{"compound": "cubic lithium oxide (Li2O)", "space_group": "Pn-3m", "method": "GW (G₀W₀@PBE)", "computed band gap [eV]": 4.46, "experiment": "Li2O (Fm-3m): optical gap 6.6 eV (optical absorption)"}
{"compound": "PbHgSe2", "system": "sheet, biaxial in-plane strain ε = +1.5%", "method": "PBEsol+D3", "hole mass (harmonic mean over directions) [m_e]": 0.139, "energy relative to the unstrained cell [meV/atom]": 3.182, "mean in-plane stress, positive in tension [N/m]": 0.840}
{"compound": "cubic MgZnAl4O8", "space_group": "F-43m", "method": "rigid-ion Morse (force field)", "volume [Å³/atom]": 9.4}
{"compound": "ordered In0.5Ga0.5O", "system": "sheet", "method": "PBEsol", "remark": "doubtful", "electron affinity [eV]": 6.62}
{"compound": "tetragonal PbCoF4", "space_group": "I4/mcm", "method": "PBE+U", "lattice constant a [Å]": 5.770, "lattice constant c [Å]": 11.17}
{"compound": "LaScO3", "space_group": "P3m1", "method": "PBEsol", "computed band gap [eV]": 3.52, "experiment": "LaScO3 (Pnma): band gap 6.0 eV (onset of optical conductivity)"}
{"compound": "hexagonal Ta2Nb2CN3", "space_group": "P-6m2", "method": "PBE", "volume [Å³/atom]": 11.1}
{"compound": "rhombohedral iron(III) fluoride", "space_group": "R-3c", "system": "(0001) biaxial strain, ε = +1.5%", "method": "PBE", "strain normal to the (0001) plane [%]": -0.425}
{"compound": "hcp Pd", "space_group": "P63/mmc", "method": "PBEsol", "remark": "doubtful", "mean Fermi velocity [10⁵ m/s]": 2.507}
{"compound": "CuPt-ordered Ga0.5Al0.5As", "space_group": "R3m", "method": "PBE", "density [g/cm³]": 4.328, "mean distance to the nearest neighbour [Å]": 2.484, "lattice constant a [Å]": 4.060, "lattice constant c [Å]": 19.88, "mean distance from the As site to its 4 nearest neighbours [Å]": 2.486}
{"compound": "elpasolite cesium silver indium chloride", "method": "MACE-MPA-0+D3(BJ) (machine-learned potential)", "volume [Å³/atom]": 29.3, "experiment": "volume 28.68 Å³/atom (213 K, diffraction)"}
{"compound": "Sc6InN7", "space_group": "Immm", "system": "at 12 GPa", "method": "LDA", "volume [Å³/atom]": 10.6}
{"compound": "SnBiSbTe4", "system": "sheet, +3% biaxial strain in its plane", "method": "GLLB-SC", "computed smallest direct gap [eV]": 1.248}
{"compound": "Ge2SbAsTe5", "space_group": "P3m1", "system": "-0.5% biaxial strain in the (0001) plane", "method": "rev-vdW-DF2", "strain normal to the (0001) plane [%]": 0.522}
{"compound": "trigonal Na5LiF6", "space_group": "P-3m1", "method": "SevenNet-0 (machine-learned potential)", "lowest optical phonon at the zone centre (negative if imaginary) [cm⁻¹]": 63.54}
{"compound": "monoclinic ordered PtGe0.25Si0.75", "space_group": "Pm", "system": "under uniaxial strain of -0.8% in the [010] direction", "method": "CHGNet 0.3.0 (machine-learned potential)", "remark": "doubtful: it relaxed to a cell whose proportions differ from the given one's by over 8%", "energy relative to the unstrained cell [meV/atom]": -0.455, "uniaxial stress, positive in tension [GPa]": -0.243}
{"compound": "hexagonal cobalt monogermanide (CoGe)", "space_group": "P63/mmc", "method": "r2SCAN+rVV10", "remark": "doubtful: it includes the strain energy of another functional's geometry", "energy relative to the P213 structure [meV/atom]": 34.87}
{"compound": "Mg2ZnPd", "space_group": "Fm-3m", "method": "r2SCAN", "density of states within about 0.2 eV of the Fermi level [states/eV per atom]": 0.290, "mean Fermi velocity [10⁵ m/s]": 11.64}
{"compound": "monoclinic ordered Sn0.2Ge0.4Si0.4", "space_group": "Cm", "system": "(001) biaxial strain, ε = +0.5%", "method": "PBEsol", "energy relative to the unstrained cell [meV/atom]": 0.461, "mean in-plane stress, positive in tension [GPa]": 0.684}
{"compound": "tetragonal Mn2FeZnC", "space_group": "P4/mmm", "system": "under uniaxial strain of -0.8% in the [001] direction", "method": "PBE", "lattice constant a [Å]": 3.889, "lattice constant c [Å]": 3.725, "density [g/cm³]": 7.166, "mean distance to the nearest neighbour [Å]": 2.061, "shortest distance from C to its first shell of neighbours [Å]": 1.862, "longest distance from C to its first shell of neighbours [Å]": 1.945}
{"compound": "rhombohedral ordered Sn0.5Ge0.25Si0.25", "space_group": "R3m", "system": "(0001) biaxial strain, ε = +1.2%", "method": "LDA", "volume [Å³/atom]": 27.4}
{"compound": "orthorhombic TaWSi4", "space_group": "Cmmm", "method": "PBEsol", "density of states within about 0.2 eV of the Fermi level [states/eV per atom]": 0.240}
{"compound": "tetragonal ordered Hf0.75Zr0.25O2", "space_group": "I-42m", "method": "r2SCAN+SOC", "volume [Å³/atom]": 11.1}
{"compound": "rhombohedral ordered Cd0.5Hg0.5S", "space_group": "R3m", "method": "PBE+D3(BJ)", "volume [Å³/atom]": 25.7}